DFT results

BaFeCoP2 in I-4m2, No. 119 / hybrid DFT (HSE06) / bulk elastic modulus 103 GPa
Ca2CuO2Br in R-3m, No. 166 / hybrid DFT (HSE06) / calculated VBM–CBM gap 4.3 eV
TiPdGe in P-62m, No. 189, +1.2% biaxial strain in the (0001) plane / DFT (r2SCAN) / cell length a 6.672 angstrom / length of lattice vector c 3.657 angstrom / mass per unit volume 8.018 g/cc / mean nearest-neighbour (NN) spacing 2.576 angstrom / shortest Ge–X distance (X in the first shell) 2.496 angstrom / longest Ge bond length in the first coordination shell 2.732 angstrom; vs expt.: unstrained TiPdGe (P-62m): a = 6.603, c = 3.7 Å (293 K, diffraction)
Sr6SnPbNF in F-43m, No. 216 / r²SCAN0 / cell volume per atom 28 Å^3/atom
Ga2Al4PNAs4 in Cm / PET-OMAD-S (machine-learned potential) / bulk elastic modulus 78 GPa
MgPb2SnTe4 in C2/m / DFT (PBEsol) / transverse sound velocity v_t of the polycrystalline aggregate 1.855 km/s / Debye temperature derived from elastic moduli 195.8 K
PbZn3TeSe3 in Pm, No. 6 / PET-MAD-S 1.6 (machine-learned potential) / bulk elastic modulus 41 GPa
BeCd2ZnTe4 in R3m, +2% biaxial strain in the (0001) plane / MS0 / E_strain 6.224 meV per atom / average in-plane stress (tensile positive) 1.647 GPa
AgLa2Y in I-4m2 / mBEEF / E_f 0.0 eV/atom
In4NSbPAs in Cm, No. 8, +0.75% uniaxial strain along [010] / DFT (PBEsol) / lowest q = 0 optical phonon frequency ν_opt (minus sign if imaginary) 37.02 cm-1
pyrite-type SiN2, +2% uniaxial strain along [111], other dimensions held / HSE06+BSE / BSE refractive index at 589 nm 2.337
Sc2SnSi3O11 in P1 / r²SCAN+D3(BJ) / electron effective mass 0.79 m₀